Simulation summary

When a neutral P monovacancy in Al2AsP (No. 115) (64-atom cell) is calculated with PBE+D3(BJ), the net spin moment of the cell is 0.996 μB and the largest spin moment on one atom is 0.034 μB.
As measured, MoSe2 (hexagonal monolayer, P63/mmc) has a work function of 4.35 eV (monolayer, film, 300 K, UPS). When a freestanding sheet of molybdenum(IV) selenide (MoSe2) (No. 11) (1 layer) is calculated with rev-vdW-DF2 (remark: doubtful: the k-mesh, or the interpolation on it, may be too coarse), the work function is 5.29 eV.
As measured, TaC (phase not stated) has a mean surface energy of 1.29 J/m² (1373 K). We ran PBE on a (001) slab of B1 tantalum(IV) carbide (4.5 Å film) and found that its surface energy is 1.73 J/m².
We ran PBE on a Se-for-S substitution (site 2 of 4) in cadmium monosulfide (CdS) (No. 186) (1 in 24) and found that its lattice constant a is 4.200 Å, its lattice constant c is 27.41 Å, its mean distance from the doped site to its 4 nearest neighbours is 2.658 Å and its change in volume per atom is 0.557 %.